First-principles data

TiCo (Pm-3m), -1.5% biaxial strain in the (001) plane by DFT-PBEsol => volume 12.6 Å^3/atom
orthorhombic GeSi₇ (Cmm2), at 3 GPa by PET-OMAD-S (machine-learned potential) => volume 20.7 Å^3/atom
monoclinic Sr₃Mn₂P₄ (C2/c) by DFT-PBE => volume 23.6 Å^3/atom
SnSiO3 (P2/c) by DFT-r2SCAN => volume 13.3 Å^3/atom
hexagonal CrTaS₄ (P6̄m2), +1.5% biaxial strain in the (0001) plane by rev-vdW-DF2 => volume 18.2 Å^3/atom
trigonal MgZnO₂ (P3m1) by DFT-PBEsol => volume 11.9 Å^3/atom
orthorhombic Ta₃NbO₁₀ (Amm2), -2.4% biaxial strain in the (001) plane by DFT-PBEsol => volume 16.7 Å^3/atom
Mg3Zn5O8 (Pm), +2% uniaxial strain along [001] by DFT (LDA) => volume 11.5 Å^3/atom
monoclinic SnSi₄C₅ (Cm), -0.5% uniaxial strain along [010] by PET-OMAD-S (machine-learned potential) => volume 11.3 Å^3/atom
orthorhombic SiO₂ (C222₁), +2% biaxial strain in the (001) plane by DFT-PBEsol => volume 14.0 Å^3/atom; vs lab value: unstrained SiO2 (C2221): volume 15.08 Å³/atom (diffraction)
monoclinic GeSiO₄ (C2), C2 order with 12% unlike pairs by SevenNet-l3i5 (machine-learned potential) (remark: doubtful: the cells may differ in a second way, such as a distortion that only some of them made, so their differences needn't come from the stated change) => volume 16.4 Å^3/atom
hexagonal HgO by PBEsol+D3(BJ)-ATM => volume 15.7 Å^3/atom; vs lab value: HgO (Imm2): volume 16.13 Å³/atom (diffraction)